We ran SevenNet-l3i5 (machine-learned potential) on BaCeFe2O6 [P4/mmm] and found that its bulk modulus is 134 GPa.
We ran PET-OMat-S (machine-learned potential) on rhombohedral ZrNb3Os [R3m] and found that its lowest zone-center optical phonon frequency (negative if imaginary) is 138.5 cm^-1.
When monoclinic PtAgRu6 [P2/m] is calculated with HSE06, the bulk modulus is 282 GPa.
When Mg2SnZn2Te5 [I-4m2] is calculated with PET-MAD-S 1.6 (machine-learned potential), the E_form is -0.63 eV atom⁻¹.
We ran HSE06@PBE on trigonal K2GeF6 [P-3m1] ((0001) plane strained biaxially by +1.2%) and found that its computed E_gap is 8.40 eV.
When Sc2ZrTiCo4 [P4/mmm] (+1.2% biaxial strain in the (100) plane) is calculated with r²SCAN (remark: doubtful), the volume is 15.4 A^3/atom.
We ran MACE-MPA-0 (machine-learned potential) on Fe3CoPd4 [C2/m] and found that its lowest zone-center optical phonon frequency (negative if imaginary) is 89.31 cm^-1.
We ran vdW-DF-cx on monoclinic VF4 [P21/c] (ferromagnetic (001) planes stacked antiferromagnetically) and found that its volume is 12.8 A^3/atom. In experiments on VF4 (P21/c), the volume is 12.83 Å³/atom (diffraction).
We ran SG4 on orthorhombic TiCu6Al5 [Cmmm] and found that its DOS within ~0.4 eV of E_F is 0.435 states/eV per atom.
We ran rev-vdW-DF2 on ZrW2MoSe3S5 [Pm] and found that its volume is 19.9 A^3/atom.
We ran optB88-vdW+SOC on hexagonal BaTiSe3 (remark: doubtful) and found that its DOS within ~0.2 eV of E_F is 0.346 states/eV per atom.
We ran PET-OMAD-S (machine-learned potential) on rhombohedral CuGePS [R3m] ([0001], [1-100] shear strain component = +4.5%) and found that its E_strain is 3.909 meV/atom and its shear stress component is 1.481 GPa.
We ran r²SCAN on MgY2Se4 [I-4] and found that its bulk modulus is 21 GPa.
When MnPd [P4/mmm] is calculated with LDA, the DOS within ~0.4 eV of E_F is 0.770 states/eV per atom, the highest spin magnetic moment among all atomic sites is 3.213 μ_B, the magnetocrystalline anisotropy energy (MAE, easy axis positive) is -0.193 meV/atom, the uniaxial magnetocrystalline anisotropy constant K_u (positive for easy axis) is -2.330 MJ/m³ and the orbital moment m_orb of the most strongly magnetic element is 0.026 μ_B. Experiment gives MnPd (CuAuI type, P4/mmm) an ordered moment of 4.4 μB (for Mn, 298 K, neutron diffraction).
When orthorhombic InAl3P2As2 [Cmm2] is calculated with MS1, the E_form is -0.57 eV atom⁻¹.
We ran r2SCAN+D3(BJ) on Ca2HgO3 [Immm] and found that its E_form is -2.32 eV atom⁻¹.